Calculations on Mo2AlC (P63/mmc) (on the lattice of Ta2AlC) with r²SCAN yield a calculated electronic band gap of 0.00 eV.

Calculations on Br6CsIn2Rb (Cm) with HSE06 (remark: doubtful: it includes the strain energy of another functional's geometry) yield a ΔE_mix vs. Imm2 CsInBr3 and Imm2 RbInBr3 of 0.701 meV atom⁻¹.

With PBEsol, we obtain for Mg2S3Zn (P-3m1) a volume of 16.8 Å³/atom.

Calculations on HLaS2 (P21/m) ([100] axis strained uniaxially by -3%) with r²SCAN yield a softest optical mode frequency at q = 0 (negative if unstable) of 69.41 cm^-1.

With r²SCAN, we obtain for SnO2 (I-42d) a calculated electronic band gap of 2.94 eV. Experimentally, SnO2 (P42/mnm) has a band gap of 3.3 eV (powder, diffuse-reflectance absorption edge).

Calculations on HfIrPdSc (F-43m) with PBEsol+DMFT yield a maximum long-time d-shell magnetic moment in the paramagnetic phase of 0.031 μ_B, a largest instantaneous d-electron local moment of 0.774 μ_B and a m*/m_band of 1.007.

Calculations on Na3As-type lithium phosphide (12 GPa) with r²SCAN (remark: doubtful) yield a mean NN distance of 2.287 angstrom.

Calculations on Al5Ti3 (Pmmm) with HSE06 yield a calculated electronic band gap of 0.00 eV.